AgCuAl (space group P3m1) by LAK -> theoretical electronic band gap 0.0 eV
ordered Mg0.5Cd0.5C6 (space group #191), at 10 GPa by DFT (PBE) -> theoretical electronic band gap 0.0 eV
NbWCN (space group #51) by DFT (PBE) -> theoretical electronic band gap 0.0 eV
Ti4TaW3C4 (space group #8) by DFT (PBEsol) -> theoretical electronic band gap 0.0 eV
ordered ZnSe0.5Te0.5 (space group #115) by DFT (r2SCAN) -> theoretical electronic band gap 1.5 eV; vs experiment: ZnSe0.5Te0.5 (alloy, F-43m): band gap = 2.12 eV
ScSb3Se2Te4 (space group #6) by DFT (PBE) -> theoretical electronic band gap 0.5 eV
BeSO4 (space group I-4), at 2 GPa by HSE06@PBE -> theoretical electronic band gap 9.1 eV
FeCo2Pd2 (space group #139) by RPBE -> theoretical electronic band gap 0.0 eV
AlB7N6P2 (space group #8) by PBE0@PBE -> theoretical electronic band gap 2.3 eV
Mg4CdHgAs4 (space group Pm) by DFT (r2SCAN) -> theoretical electronic band gap 0.5 eV
W2S3Se (space group Pmc21) by PBE+D3(BJ) -> theoretical electronic band gap 0.8 eV
κ-Co3AlC (space group Pm-3m), +4.5% shear strain between [110] and [001] by WC -> theoretical electronic band gap 0.0 eV
Ru (ruthenium metal), +2% biaxial strain in the (0001) plane, other dimensions held by DFT (LDA) -> theoretical electronic band gap 0.0 eV; vs experiment: unstrained Ru (P63/mmc): band gap = 0 eV (a metal, no gap)
ordered Cd0.5Zn0.5Te (space group #8) by HSE06@PBE -> theoretical electronic band gap 1.6 eV
KLaZr2O6 (space group #51), -1.5% biaxial strain in the (001) plane by DFT (PBE) -> theoretical electronic band gap 3.4 eV
Cs2HgS (space group #225) by DFT (r2SCAN) -> theoretical electronic band gap 2.0 eV
Ru2Rh (space group #63), -3% biaxial strain in the (100) plane, other dimensions held by DFT (PBE) -> theoretical electronic band gap 0.0 eV
ordered W0.5Mo0.5Te2, nanosheet, +4% biaxial strain in its plane by PW91 (remark: doubtful: so small a gap may close between the k-points) -> theoretical electronic band gap 0.0 eV
InGa2As3 (space group #156) by hybrid DFT (HSE06) -> theoretical electronic band gap 0.7 eV
Al6P5As (space group #21) by HSE06@PBE -> theoretical electronic band gap 2.2 eV
CuGaSeTe (space group P3m1) by PBEsol+D3(BJ) -> theoretical electronic band gap 0.0 eV; vs experiment: CuGaSeTe (I-42d): band gap = 1.4 eV (film, optical transmittance and reflectance)
AgCl (silver(I) chloride) (space group #216) by GLLB-SC -> theoretical electronic band gap 3.1 eV; vs experiment: AgCl (Fm-3m): band gap = 3.0 eV
BaCaVO4 (space group #107), +1.5% biaxial strain in the (100) plane by DFT (PBE) -> theoretical electronic band gap 0.0 eV
La2Rh2In (space group #127), on the lattice of La2Rh2Cd by RPBE -> theoretical electronic band gap 0.0 eV
YLi2B2C (space group #139) by DFT (PBEsol) -> theoretical electronic band gap 0.0 eV
PtAgSn2 (space group #164), on the lattice of PtCuSn2 by DFT (PBE) -> theoretical electronic band gap 0.0 eV
cubic SrHfO3 (space group Pm-3m) by HSE06@PBE -> theoretical electronic band gap 5.6 eV; vs experiment: band gap = 6.1 eV (cubic perovskite)
H3OCl, nanosheet by rSCAN -> theoretical electronic band gap 6.6 eV
C (space group Ia-3) by SCC-DFTB (tight binding) -> theoretical electronic band gap 4.2 eV; vs experiment: C (diamond, Fd-3m): band gap = 5.5 eV (bulk)
Ta3TiC4 (space group #47), -1.5% uniaxial strain along [010] by DFT (LDA) -> theoretical electronic band gap 0.0 eV
Cs2Pb2Br3I3 (space group Cmmm), +1.5% biaxial strain in the (010) plane, other dimensions held by PBE0@PBE -> theoretical electronic band gap 2.7 eV; vs experiment: Cs2Pb2Br3I3 (alloy, Pnma): band gap = 2.17 eV (film, 295 K, optical absorption)
Bi4S3Te3, sheet by DFT (PBE) -> theoretical electronic band gap 1.1 eV